Computed values

[PET-MAD-S 1.6 (machine-learned potential)] ordered Zr₀.₅Ti₀.₅O₂ (Pmn2₁), uniaxial strain ε = +2% along [100]: volume = 19.0 Å³/atom
[DFT (PBEsol)] Ti3VSi3Ge (Pm), -1% biaxial strain in the (010) plane: volume = 14.0 Å³/atom
[PET-MAD-S 1.6 (machine-learned potential)] wurtzite Si₀.₅Ge₀.₅: volume = 21.4 Å³/atom
[DFT (PBE)] TaVWC3 (Imm2): volume = 10.3 Å³/atom
[PET-OMat-S (machine-learned potential)] monoclinic Nb6C5 (C2/m): volume = 12.4 Å³/atom; vs measured: volume = 12.00 Å³/atom (diffraction)
[DFT (PBEsol)] anatase-type ZrO2 (I41/amd) (remark: doubtful): volume = 14.1 Å³/atom; vs measured: ZrO2 (P21/c): volume = 11.88 Å³/atom (diffraction)
[DFT (PBEsol)] MnSbO₃ (R3m), -3% equibiaxial strain in (0001): volume = 12.0 Å³/atom
[MEAM (force field)] Cu₃Ni (R3̄m): volume = 11.6 Å³/atom
[DFT (PBE)] Ir₂N (P6₃/mmc): volume = 12.1 Å³/atom
[PET-OMat-S (machine-learned potential)] W₃TaN₄ (P3̄m1): volume = 10.5 Å³/atom
[DFT (PBE)] Al₂GaBP₄ (Cm): volume = 18.3 Å³/atom
[PET-MAD-S 1.6 (machine-learned potential)] ScBa₆Mg (P6̄m2): volume = 49.1 Å³/atom